First-principles data

compound & space group & case & functional & result & experiment \\
\hline
CsCl-type lanthanum antimonide & Pm$\bar{3}$m & - & r2SCAN meta-GGA & a-axis lattice constant 3.972 Å; theoretical density 6.907 g/cm3; mean distance to the closest neighbouring atom 3.440 Å & - \\
CaRhCl$_6$ & R$\bar{3}$ & - & SevenNet-l3i5 (machine-learned potential) & mean atomic volume 25 A^3/atom & - \\
MgCoGaO$_4$ & Imma & - & r2SCAN meta-GGA & mean atomic volume 10 A^3/atom & - \\
BaSrHf2O6 & I-42m & - & r2SCAN meta-GGA & CBM effective mass 0.60 mₑ & - \\
TiMo2Se6 & P3m1 & +3.6% shear strain between [1-100] and [11-20] & r2SCAN+D3(BJ) & DOS near E$_F$ (about ±0.2 eV) 0.142 states/eV per atom; strain energy per atom 4.802 meV per atom; shear stress σ$_s$ 2.080 GPa & - \\
TiCo & Pm$\bar{3}$m & -3.6% uniaxial strain along [111] & BEEF-vdW & mean atomic volume 13 A^3/atom & - \\
Pb$_2$ZnSnTe$_4$ & P4/mmm & at 0.5 GPa & r2SCAN meta-GGA & ΔV/V$_0$ -1.163 % & - \\
C$_6$H$_7$FO$_3$ & P1 & at 2 GPa & HSE06+D3 & a-axis lattice constant 4.978 Å; b 5.058 Å; c 5.890 Å; theoretical density 1.899 g/cm3; mean distance to the closest neighbouring atom 1.162 Å; shortest C–neighbor distance in the first coordination shell 1.083 Å & C6H7FO3 (P1): a = 5.172, b = 5.281, c = 6.082 Å (150 K, X-ray diffraction, on the paper's own axes) \\